AcBe<sub>2</sub>F<sub>7</sub> (R-3, no. 148)
functional: r2SCAN+rVV10
density: 5.46 g/cm³
energy above competing phases: 77 meV/atom
cohesive energy: 5.67 eV/atom

RbLuSe<sub>2</sub> (R-3m, no. 166)
functional: r2SCAN
density: 5.90 g/cm³
energy above competing phases: -177 meV/atom
cohesive energy: 4.49 eV/atom

Mg2Ru3PdSn2 (P-4m2)
functional: r2SCAN
volume: 15.7 Å³/atom

strontium sulphate (Cmcm, no. 63)
functional: r2SCAN
density: 3.50 g/cm³
energy above competing phases: 9 meV/atom
cohesive energy: 5.10 eV/atom
lab value: SrSO4 (α, rhombic, Pnma): density 3.96 g/cm³ (293 K)

K<sub>2</sub>Mn<sub>5</sub>O<sub>10</sub> (C2/m, no. 12)
functional: r2SCAN
volume: 11.3 Å³/atom

cadmium carbodiimide (R-3m, no. 166)
functional: r2SCAN+rVV10
formation energy: -0.05 eV/atom

Be<sub>3</sub>Cr<sub>2</sub>F<sub>12</sub> (R-3, no. 148)
functional: r2SCAN+U+rVV10
net magnetic moment: 0.18 μB/atom

Fe3Se4 (Pmm2)
functional: r2SCAN
volume: 24.1 Å³/atom
lab value: Fe3Se4 (C2/m): volume 17.70 Å³/atom (diffraction)

LiAg<sub>3</sub>I<sub>4</sub> (P-43m, no. 215)
functional: HSE06
calculated band gap: 3.09 eV

Rb<sub>5</sub>K<sub>5</sub>Cd<sub>3</sub>O<sub>8</sub> (P1, no. 1)
functional: r2SCAN
volume: 20.7 Å³/atom

Sr<sub>2</sub>FeGaO<sub>5</sub> (Ima2, no. 46)
functional: PBEsol
formation energy: -2.25 eV/atom

cubic BaPtAs
functional: r2SCAN
volume: 25.8 Å³/atom